Computed values

* RbPtO6I [P312], +0.8% biaxial strain in the (11-20) plane: r2SCAN εs 6.9
* CuAgGa2Br8 [C2], at 1.5 GPa: PBEsol εs 6.0
* Ba3PCl3 [Pm-3m]: PBEsol (remark: doubtful) εs 14.6
* Sr4O2SBr2 [C2/m]: r2SCAN εs 11.5
* RbKLaYO4 [P2/m]: LDA εs 16.1
* ordered ZnSn0.5Si0.5O3 [R3], +3.6% biaxial strain in the (11-20) plane: PBEsol εs 21.9
* LiZrIrSn [F-43m]: r2SCAN εs 27.1
* ordered ZnS0.2Se0.8 [R3m], -1.2% biaxial strain in the (11-20) plane: PBEsol (remark: doubtful) εs 9.9
* BaAlGaO4 [P1]: PBEsol εs 11.8
* SrZrPb2O7 [C2]: r2SCAN (remark: doubtful) εs 24.2
* CaGeO3 perovskite [Pnma], -2.25% biaxial strain in the (100) plane: r2SCAN+D3(BJ) εs 15.1 [experimental value: CaGeO3 (perovskite, Pnma): static permittivity = 25 (approximate, decompressed high-pressure phase, infrared reflectivity)]
* Sr2La2O2S3 [C2/m]: r2SCAN εs 12.3
* AgPbInS3 [Cm]: PBEsol εs 11.8
* ordered Sc2Si1.5Ge0.5O7 [Pm]: r2SCAN εs 13.3
* wurtzite gallium(III) nitride, +2% biaxial strain in the (10-10) plane: PBEsol εs 10.9 [experimental value: unstrained GaN (P63mc): static permittivity = 8.9 (300 K)]
* rhombohedral lanthanum gallate [R-3c]: r2SCAN εs 30.7 [experimental value: LaGaO3 (Pnma): static permittivity = 26 (low-frequency dielectric measurement)]
* ordered Mg0.2Cd0.2Zn0.6S [R3m], -1% biaxial strain in the (0001) plane: r2SCAN εs 8.1
* CsRbHfBr6 [I-4]: PBEsol (remark: doubtful) εs 8.9
* RbCsAuBi [Ama2]: r2SCAN (remark: doubtful) εs 12.2
* Sc2InAl2GaN6 [Pm]: PBEsol εs 39.4
* BaIn2TeSe3 [C2], -1% biaxial strain in the (100) plane: PBEsol εs 12.7
* NaGaO2 (sodium gallate) [I-42d]: PBEsol εs 7.6
* RbK2LaBr6 [R3], -1% biaxial strain in the (0001) plane: PBEsol εs 5.6
* BaYAgS2Se [Cmcm]: PBEsol εs 18.1
* Li4Mg2Cd2BiSb3 [Fmm2]: PBEsol (remark: doubtful) εs 18.7
* ordered Ga0.75Al0.25P0.5As0.5 [Pmm2]: r2SCAN εs 11.7
* Cd2Mg3ZnTe6 [P1]: PBEsol εs 9.6
* Cs2SnHgCl6 [R-3]: PBEsol εs 21.8
* ordered NaTlSe2.5S0.5 [Cm]: PBEsol (remark: doubtful) εs 26.8
* CsAcF4 [P4/mmm]: PBEsol εs 7.7
* BaSrInAsO6 [F-43m]: r2SCAN (remark: doubtful) εs 20.3
* Sb2ScAlO6 [R3m], +2.25% shear strain between [1-100] and [0001]: r2SCAN εs 13.0